Simulation summary

[PBEsol] Sr2ZrHfO6 (I4/m) (remark: doubtful): hole conductivity effective mass (directional harmonic mean) = 2.323 m_e
[SevenNet-0+D3(BJ) (machine-learned potential)] Al5InAs3P3 (P1), +2.4% uniaxial strain parallel to [100]: mean atomic volume = 22.4 Å3/atom
[r2SCAN] PtFe4O5 (P2/m): maximum spin magnetic moment on a single atom = 3.680 Bohr magnetons
[PBEsol] Mn2NiCuSb2 (R3m): mean atomic volume = 17.2 Å3/atom
[PW91] Re3Co5 (Pmm2): N(E) within ~0.2 eV of EF = 0.978 states/eV per atom, spin polarization near the Fermi level = -24.53 %, maximum spin magnetic moment on a single atom = 1.344 Bohr magnetons
[GFN1-xTB (tight binding)] CSi9 (I-4) (remark: without LO-TO splitting): ω_max(Γ) = 522 cm^-1
[PBEsol] NaLiNb2O6 (R3), biaxial ε∥ = -3.6%, (0001) plane: εzz (z normal to the (0001) plane) = 2.545 %
[SevenNet-0 (machine-learned potential)] LiRuIn2 (Fm-3m), +4.5% biaxial strain in the (110) plane, other dimensions held: strain energy per atom = 32.30 meV per atom, mean in-plane normal stress in the tension-positive convention = 5.823 GPa
[PBE] CsCl-type PdMn, +3% equibiaxial strain in (110), other strain components zero: total magnetic moment per atom = 0.00 μB per atom
[PET-MAD-S 1.6+D3(BJ) (machine-learned potential)] ScInAlN3 (Cm), Cm-type order, 57% pairs of dissimilar atoms: energy relative to the Cc ordering = 2.056 meV per atom
[PBE] Zr2Ta3N5 (R-3m), external pressure of 20 GPa: N(E) within ~0.2 eV of EF = 0.372 states/eV per atom
[PBE] Na2LiS3 (Amm2), biaxial ε∥ = -1%, (001) plane: hole conductivity effective mass (directional harmonic mean) = 0.907 m_e
[PBE] Tl2ZnSnS4 (C2/m) (remark: doubtful): effective mass of electrons = 0.39 m_e
[PBE+D3(BJ)] Mo3ReS8 (Pmm2), biaxial ε∥ = -4.5%, (010) plane: mean atomic volume = 15.9 Å3/atom
[PBE+rVV10L] MnGa4 (Im-3m): maximum spin magnetic moment on a single atom = 1.210 Bohr magnetons; vs observed: ordered moment 0.8 μB (for Mn, at 1.5 K, by neutron powder diffraction, on a polycrystal)
[MACE-MPA-0 (machine-learned potential)] niobium(II) oxide (NbO) (Pm-3m): mean atomic volume = 12.8 Å3/atom; vs observed: volume 12.44 Å³/atom (diffraction)
[rev-vdW-DF2] HfTiVN3 (I4mm), +2.4% biaxial strain in the (001) plane, other dimensions held: N(E) within ~0.2 eV of EF = 0.580 states/eV per atom
[PBE] CdPbSeTe (P3m1): effective mass of electrons = 0.17 m_e
[PBE] MgCuO2 (P3m1): density = 4.158 g cm⁻³, average distance from each atom to its closest neighbor = 1.973 Å, a = 3.274 Å, lattice constant c = 20.62 Å, Cu-site bond length averaged over the 4 nearest neighbours = 1.984 Å
[PBEsol] W2MoSi6 (C222): maximum first-shell Si–neighbour separation r_max = 2.671 Å
[PBEsol] Al4As3Sb (Cm): mean atomic volume = 24.3 Å3/atom
[PET-OMAD-S (machine-learned potential)] TaNbTe5 (Pm): heat of formation = 0.04 eV atom⁻¹
[SevenNet-0 (machine-learned potential)] L12 TaRh3: heat of formation = -0.61 eV atom⁻¹
[PW91] Ti2Pt2GeSi (P-4m2): heat of formation = -0.90 eV atom⁻¹